Calculated properties

Within PET-MAD-S 1.6 (machine-learned potential), As3 Ga3 In1 N1 (Pm) (+2.4% axial strain in the [001] direction) is found to have a volume of 21.0 A^3/atom. orthorhombic PtSi (Pnma) was studied in OFR2, where its volume equals 15.0 A^3/atom. In experiments on it, the volume is 14.79 Å³/atom (diffraction). Within MACE-MPA-0 (machine-learned potential), B20 PtAl (P2_13) is found to have a volume of 14.7 A^3/atom. Ca1 In2 Si2 (P-3m1) was studied in DFT-r2SCAN, where its volume equals 24.4 A^3/atom. Within PET-OMAD-S+D3(BJ) (machine-learned potential), InSb-I (biaxially strained by +2% in the (001) plane) is found to have a volume of 33.9 A^3/atom. Measurements on unstrained InSb (F-43m) find a volume of 33.98 Å³/atom (diffraction). Cl1 F2 Na1 (P6_3/mmc) was studied in TM, where its volume equals 16.4 A^3/atom. Within SG4, K1 Te2 Y1 (P-3m1) is found to have a volume of 34.8 A^3/atom. Within DFT-r2SCAN, Hg2MgTe3 (Imm2) is found to have a volume of 34.9 A^3/atom. Within DFT (LDA), ZrSSe (P3m1) (+1% biaxial strain in the (0001) plane) is found to have a volume of 22.5 A^3/atom. Mo2 V3 (R-3m) was studied in DFT-PBEsol, where its volume equals 13.8 A^3/atom. Within DFT-HSE06, CoNi2Ga (P4/mmm) (remark: doubtful) is found to have a volume of 11.7 A^3/atom. Cd3 Te4 Zn1 (R3m) was studied in DFT (LDA), where its volume equals 32.0 A^3/atom. Within DFT-r2SCAN, Au1 Ga1 Sr1 Zn2 (Imm2) is found to have a volume of 20.7 A^3/atom. Cs2AgScBr6 (Fm-3m) was studied in DFT-PBEsol, where its volume equals 31.9 A^3/atom. Within LAK, O2 S1 Sc2 (P-3m1) is found to have a volume of 13.9 A^3/atom. Experimentally, O2 S1 Sc2 (P63/mmc) has a volume of 13.43 Å³/atom (diffraction). Within HISS, Ag1 W5 (Cmmm) (biaxially strained by -1% in the (001) plane) is found to have a volume of 15.8 A^3/atom.